Calculations on Sc2MgGa2 (P4/mbm) with r2SCAN meta-GGA yield a √⟨u²⟩ per Cartesian component for Sc at 0 K of 0.049 Å, a √⟨u²⟩ per Cartesian component for Mg at 0 K of 0.060 Å and a √⟨u²⟩ per Cartesian component for Ga at 0 K of 0.043 Å.

Calculations on tetragonal LiUO₂(AsO₄)·4H₂O (No. 85) with r2SCAN+rVV10 yield a V/N of 10.5 A^3/atom. In the lab, LiUO2(AsO4)·4H2O (P4/n) shows a volume of 11.02 Å³/atom (diffraction).

Calculations on hole transport in rhombohedral NaDyS₂ (No. 166) with r2SCAN + SOC yield a Seebeck coefficient at 300 K and a carrier concentration of 1e+18 cm⁻³ of 528 μV K⁻¹, a Seebeck coefficient at 300 K and a carrier concentration of 1e+19 cm⁻³ of 336 μV K⁻¹, a Seebeck coefficient at 300 K and a carrier concentration of 1e+20 cm⁻³ of 184 μV K⁻¹ and a Seebeck coefficient at 300 K and a carrier concentration of 1e+21 cm⁻³ of 90 μV K⁻¹.

With r2SCAN + SOC, we obtain for rhombohedral ScSb₃Te₆ (No. 166) (remark: The undoped crystal's own electrons and holes change the coefficient by 10 μV/K or more up to 10¹⁸ per cm³ at 600 K and up to 10¹⁹ at 900 K, and the second set's often at heavier doping and lower temperature too. Those values, of which some even have their sign reversed, hang on the gap, and on giving electrons and holes the same relaxation time. r2SCAN usually makes a gap too narrow. HSE06 gives these bands a gap of 0.87 eV) a S_undoped(300 K) with DOS scattering of 182 μV K⁻¹, a S_undoped(600 K) with DOS scattering of -82 μV K⁻¹ and a S_undoped(900 K) with DOS scattering of -110 μV K⁻¹.

With HSE06 hybrid DFT, we obtain for BaAgF4 (I4/mcm) an ε_inf of 2.51, a refr. index of 1.58, a birefringence Δn of 0.066, a below-bandgap Fresnel reflectance of 0.051 and an electronic polarizability of 8.47 Å³ per formula unit.

Calculations on rhombohedral In₂Se₃ (No. 167) (at 300 K) with r2SCAN+rVV10 yield a third-order force as a percentage of the second-order force for classical thermal displacements of 20, a percent of heat-carrying phonon scattering due to four-phonon processes of 8 and a percentage contribution of tunneling to thermal conductivity of 11.

With r2SCAN meta-GGA, we obtain for SrBAsO5 (P3121) an energy above the ground-state hull of 0.0 meV/atom, a cohesive energy of the solid of 5.53 eV atom⁻¹ and a crystal density of 4.21 g/cc.

With r2SCAN+rVV10 and r2SCAN, we obtain for RbGeI3 (P212121) a frequency of the strongest IR mode of 44 1/cm, a band strength A of the most intense IR absorption of 244 km/mol, a sum of infrared (IR) band intensities of 796 km/mol and an ωLO,max of 172 1/cm.